[DFT (r2SCAN)] Ti6Cu8O3 (P-3): magnetization M = 0.00 μB/atom
[DFT (r2SCAN)] Ce6UO15 (P3m1): ΔH_f = -3.60 eV atom⁻¹
[r2SCAN+rVV10] (110)-oriented BSBr surface (Pca21): surface formation energy = 0.24 J m⁻²
[DFT (r2SCAN)] AlHf3N2 (P63/mmc), dilute O solute: heat of solution of oxygen on the nitrogen sublattice = -4.59 eV, ΔH_sol(O on N site) at saturation = 0.89 eV, ΔV per O-for-N substitution = -0.1 Å3
[DFT (r2SCAN)] Cu3B5O9 (P212121): magnetization M = 0.00 μB/atom
[DFT (r2SCAN)] Ba2Sc2(B2O5)(BO3)2 (P-1): G-modulus = 47 GPa, modulus of elasticity = 122 GPa
[r2SCAN+rVV10] CoAlSi2Te6 (R3): magnetization M = 0.00 μB/atom
[DFT (r2SCAN)] IrGa (P213), (100) surface: WF = 4.89 eV
[DFT (r2SCAN)] Y5Ni9Ga3 (P3m1): magnetization M = 0.00 μB/atom
[r2SCAN+rVV10] Cs3Bi2Ta3O12 (C2/m): volume per atom = 19.8 Å³/atom
[the study of doping limits (r2SCAN+rVV10, against HSE06's band edges)] Rb2PtTe2 (Immm): p-type Fermi level limit above E_v = -0.92 eV, CBM energy minus n-type Fermi-level pinning energy = -0.11 eV
[DFT (r2SCAN)] Ba4Cu3Si (Amm2): volume per atom = 32.1 Å³/atom
[hybrid DFT (HSE06)] TlDy15O23(O2) (P1) (remark: 4f levels left out): calculated energy gap = 4.22 eV
[DFT (r2SCAN)] Ni(IO3)2 (P3): G-modulus = 26 GPa, modulus of elasticity = 64 GPa
[r2SCAN+D4] La5Pt2Bi5 (P-3m1): volume per atom = 31.5 Å³/atom
[r2SCAN+rVV10] CsScTe2 (I4/mcm): B_0 = 19 GPa
[DFT (r2SCAN)] IrGe (Pnma): ΔH_f = -0.34 eV atom⁻¹; vs experimental value: formation enthalpy = -66.2 kJ/mol, or -0.343 eV per atom (by direct synthesis calorimetry)
[r2SCAN+rVV10] Sr4SiP4 (P-43n): B_0 = 54 GPa
[DFT (r2SCAN)] Sc2ZrGa (P-3m1), species: O2: energy release (−ΔE) on reactive uptake of O2 = 13.05 eV per molecule, relative mass taken up as O2 in the first step = 4.2 %
[DFT (r2SCAN)] Ti7B4C5 (R-3m): magnetization M = 0.00 μB/atom
[DFT (PBEsol)] ScNbSi (Pnma): ΔH_f = -0.64 eV atom⁻¹
[DFT (r2SCAN)] NaLa2Zr2Ta3S10 (Cm): volume per atom = 20.7 Å³/atom
[hybrid DFT (HSE06)] LaLu(BO3)2 (Pmc21): calculated energy gap = 6.21 eV
[r2SCAN+rVV10, with faces that a learned potential relaxed and DFT didn't] Ba3IrO6 (P21/c): nanoparticle formation energy ΔE_f at a size of 5 nm, using slab models relaxed only with a machine-learned interatomic potential = -2.202 eV atom⁻¹
[DFT (r2SCAN)] NbSiP (C2/m): magnetization M = 0.00 μB/atom
[r2SCAN+rVV10] RbH2S3 (P1): calculated E_g^dir = 2.45 eV
[derived from HSE06+D3, and from a hydrogen-like model (on r2SCAN's band mass), and from the study of a defect (r2SCAN, against HSE06's band edges)] calcium tantalum oxynitride (CaTaO2N) (P212121), O-site F: formation energy of the ionized donor at the CBM = 1.45 eV
[DFT (r2SCAN)] Na2NiGa6Al20O41 (C2/m): ΔH_f = -2.90 eV atom⁻¹
[the study of doping limits (r2SCAN, against HSE06's band edges)] zinc-blende ZnS (F-43m): p-type Fermi level limit above E_v = -0.38 eV, CBM energy minus n-type Fermi-level pinning energy = 0.12 eV
[RPBE] (114)-oriented HfZnGa2 surface (I4/mmm): DFT (RPBE) adsorption energy for H* = -0.16 eV
[DFT (r2SCAN)] Cr4V16AsTe15 (Pm): ΔH_f = -0.46 eV atom⁻¹
[DFT (r2SCAN)] LiCuP2N4 (Pc): B_0 = 178 GPa